Simulation summary

1. hexagonal Y3CuSi2Al3 in P-62m: SCAN formation energy per atom -0.71 eV/atom
2. cubic Ga2Sc6O in Fm-3m: MACE-MPA-0 (machine-learned potential) G_VRH 47.34 GPa, E_Hill 118.0 GPa, elastic modulus C11 123.8 GPa, elastic modulus C12 54.65 GPa, elastic modulus C44 58.45 GPa, Poisson's ratio (Hill) 0.247
3. CdI2-type silicon disulfide, under uniaxial strain of +1% in the [11-20] direction, other dimensions fixed: HSE06+D3 calculated smallest direct gap 2.888 eV, energy relative to the unstrained structure 1.162 meV per atom, tension-positive uniaxial stress 2.069 GPa
4. rhombohedral MoNb3S8 in R3m, (0001) biaxial strain, ε = +3%: rVV10 (remark: without LO-TO splitting) highest-frequency Γ mode without LO–TO splitting 366 cm⁻¹
5. rhombohedral Be2KBO3F2 in R32, (10-10) biaxial strain, ε = -1.5%: DFT-PBEsol mean atomic volume 11.6 Å^3/atom; vs experimental value: unstrained Be2KBO3F2 (R32): volume 11.78 Å³/atom (diffraction)
6. FeSi-type AlPt: r2SCAN-L electronic density of states near the Fermi level (within about 0.2 eV) 0.221 states/eV per atom
7. orthorhombic MoNb2Sc in Immm: hybrid DFT (HSE06) calculated electronic band gap 0.00 eV
8. Nb5Fe in P4/mmm: DFT (r2SCAN) (remark: without LO-TO splitting) highest-frequency Γ mode without LO–TO splitting 241 cm⁻¹
9. tetragonal AlGa2MgLa in I-4m2: DFT (r2SCAN) room-temperature resistivity 41.5 μΩ-cm
10. In4P3As in P3m1: GFN1-xTB (tight binding) K0 64 GPa
11. InBN2 in P-4m2: DFT (r2SCAN) mean atomic volume 10.0 Å^3/atom
12. trigonal Sc2ZnGeO6 in P-3m1: r2SCAN+D3(BJ) (remark: without LO-TO splitting) highest-frequency Γ mode without LO–TO splitting 747 cm⁻¹
13. cubic AlRuBa2O6 in Fm-3m, [110]–[001] shear strain: +3%: rev-vdW-DF2 (remark: not the ground state) magnetic moment 0.29 Bohr magnetons per atom
14. tetragonal ordered Mg0.5Zn0.5O in P4/mmm, [110] axis strained uniaxially by -1.5%: DFT (r2SCAN) avg. transverse strain εT 0.486 %
15. rhombohedral LaSrPSe in R3m, (0001) biaxial strain, ε∥ = +1.6%, ε⊥ = 0: DFT (r2SCAN) (remark: without LO-TO splitting) highest-frequency Γ mode without LO–TO splitting 235 cm⁻¹
16. BaPdCuGa in R3m: DFT (r2SCAN) ab-plane electron-phonon resistivity at 300 K 22.16 μΩ-cm, c-axis electron-phonon resistivity at 300 K 176.5 μΩ-cm, electron-phonon coupling constant λ 0.742, electron mean free path (EMFP) at 300 K 4.199 nm
17. cubic IrMn3 in Pm-3n: DFT-PBEsol (remark: not the ground state) mean atomic volume 11.7 Å^3/atom
18. hexagonal Al3Pd2Sc in P6/mmm: hybrid DFT (HSE06) calculated electronic band gap 0.00 eV
19. Li2CrO2 in P-3m1: r2SCAN+rVV10 (remark: not the ground state) mean atomic volume 12.6 Å^3/atom
20. orthorhombic H2HgNCl in Pmma, [010] axis strained uniaxially by +1%: r2SCAN+D3(BJ) (remark: without LO-TO splitting) highest-frequency Γ mode without LO–TO splitting 3365 cm⁻¹
21. Cu4As in I4/m, +2.4% uniaxial strain along [110], other dimensions held: PET-OMAD-S (machine-learned potential) minimum optical phonon frequency ω_min at the Γ point (imaginary modes negative) 100.7 cm⁻¹
22. trigonal PdCu2Mg6 in P-3m1: DFT (r2SCAN) electronic density of states near the Fermi level (within about 0.2 eV) 0.292 states/eV per atom
23. LaNiO4 in P-1: CHGNet 0.3.0 (machine-learned potential) (remark: without LO-TO splitting) highest-frequency Γ mode without LO–TO splitting 937 cm⁻¹
24. Na2ScAsS4 in P2/m: DFT (LDA) mean atomic volume 19.1 Å^3/atom
25. monoclinic GaPV2O8 in C2/m: rVV10 magnetic moment 0.17 Bohr magnetons per atom
26. tetragonal Al3PSb2 in I-4m2, (001) biaxial strain, ε = -1.5%: hybrid DFT (HSE06) calculated smallest direct gap 1.445 eV
27. orthorhombic TiAg2Na2Se4 in C222: DD-r2SCANH+SOC calculated smallest direct gap 2.576 eV
28. FrAgCu2Te2 in C2/m: DFT (r2SCAN) mean atomic volume 37.1 Å^3/atom
29. Sc2BaSnO6 in R3, on the lattice of Sc2PbSnO6: DFT (r2SCAN) (remark: without LO-TO splitting) highest-frequency Γ mode without LO–TO splitting 706 cm⁻¹
30. Sc2ZrZnCu2Al3 in Amm2: DFT (r2SCAN) room-temperature resistivity 94.7 μΩ-cm
31. hexagonal tungsten disilicide in P6222, [1-100] axis strained uniaxially by +1%: r2SCAN+rVV10+SOC (remark: doubtful: the gap is so narrow that the bands may be crossed or inverted) calculated smallest direct gap 0.747 eV
32. orthorhombic AuPtRhZr in Pmmm: SCAN calculated electronic band gap 0.00 eV